Computed values

With HSE06, we obtain for the (001) surface of rock-salt PbSe (Fm-3m) (9.2 Å film) a calculated band gap of 1.19 eV. As measured, bulk PbSe (rocksalt, Fm-3m) has a band gap of 0.18 eV (82 K, optical absorption).

With PBEsol, we obtain for the (101) BaSrH4 surface (P4/mmm, No. 123) (10.6 Å thick) a calculated band gap of 1.28 eV.

With HSE06@PBE, we obtain for NbAlSr2O6 (P4/mmm, No. 123) a calculated band gap of 2.54 eV.

Calculations on the (100) Li3PS4 surface (I-42m, No. 121) (13.9 Å thick) with PBE0@PBE yield a calculated band gap of 4.02 eV.

Calculations on NbW2Mo (Imm2) with rev-vdW-DF2 yield a calculated band gap of 0.00 eV.

With HSEsol, we obtain for a sheet of MoWSe4 (Pmmn, No. 59) (1 ML) a calculated band gap of 2.07 eV. As measured, Mo0.5W0.5Se2 (monolayer, P63/mmc) has an optical gap of 1.57 eV (monolayer, 300 K, photoluminescence).

Calculations on the (110) ZnMg3O4 surface (P4/mmm, No. 123) (4.2 Å thick) with r2SCAN+D4 yield a calculated band gap of 2.89 eV.

With HSE06, we obtain for Mg2HfTiO6 (P4/mmm) a calculated band gap of 2.54 eV.